Computed values

Compound & Symmetry & Case & Functional & Remark & Result & lab value \\
\hline
Hf3TaIn8 & I4/mmm & - & rev-vdW-DF2 & doubtful: it includes the strain energy of another functional's geometry & energy of mixing ΔE_mix (reference states: HfIn2 and TaIn2, both in space group P4/mmm) -0.389 meV per atom & - \\
Ga2Al2N3P & P3m1 & - & r2SCAN & - & mean atomic volume 12.8 Å³/atom & - \\
calcium metaphosphate (CaP2O6) & C2/m & - & optB86b-vdW & - & mean atomic volume 13.2 Å³/atom & CaP2O6 (Cc): volume = 12.78 Å³/atom (273 K, diffraction) \\
Cr3MoRu2 & R-3m & - & HSE06 & - & B0 294 GPa & - \\
MgZn2Se3 & P63mc & - & rSCAN & - & mean atomic volume 23.8 Å³/atom & - \\
Mg2CoZn2Hg & C2/m & cell parameters taken from Mg2CoZn2Cu & HSE06 & - & calculated band gap Eg 0.00 eV & - \\
SiCN2 & Pmn21 & under biaxial strain of +2% in the (001) plane & r2SCAN & - & static εr 8.1 & - \\
Li2LaBiTe4 & P2/m & - & PBEsol & - & B0 33 GPa & - \\